When rock-salt InN in Fm-3m is calculated with r2SCAN meta-GGA, the volume is 13 Å³/atom. As measured, InN (P63mc) has a volume of 15.39 Å³/atom (diffraction).

When MoSiC2 in No. 160 (biaxial ε∥ = +1.2%, (10-10) plane) is calculated with PET-MAD-S 1.6 (machine-learned potential), the volume is 12 Å³/atom.

When AlB3N4 in No. 156 (biaxial ε∥ = -1%, (11-20) plane) is calculated with GFN1-xTB (tight binding), the volume is 7 Å³/atom.

When ordered Cd0.625Zn0.375S0.5Se0.5 in No. 8 is calculated with DFT (PBEsol), the volume is 24 Å³/atom.

When alpha-GeTe is calculated with revPBE, the volume is 30 Å³/atom. In the lab, GeTe (Fm-3m) shows a volume of 26.81 Å³/atom (diffraction).

We ran PW91 on GeSi2O6 in No. 5 (-1.6% [001] uniaxial strain) and found that its volume is 13 Å³/atom.

We ran r2SCAN meta-GGA on MoN in No. 194 (biaxial ε∥ = +0.8%, (0001) plane) and found that its volume is 10 Å³/atom. Experimentally, unstrained MoN (P63mc) has a volume of 10.01 Å³/atom (diffraction).

When rock-salt ZnO is calculated with PW91, the volume is 10 Å³/atom. Experiment gives ZnO (P63mc) a volume of 11.90 Å³/atom (293 K, diffraction).

When Hg2Ga in No. 189 is calculated with DFT (PBEsol), the volume is 22 Å³/atom.

When Cs3YBr6 in No. 225 (at 6 GPa) is calculated with PET-OMAD-S+D3(BJ) (machine-learned potential), the volume is 35 Å³/atom.

When WReTe4 in P21/m (at 6 GPa) is calculated with PBE+D3(BJ), the volume is 22 Å³/atom.

We ran DFT (PBEsol) on ordered Ba0.5Sr0.5TiO3 in No. 225 (remark: doubtful: the cells may differ in a second way, such as a distortion that only some of them made, so their differences needn't come from the stated change) and found that its volume is 12 Å³/atom.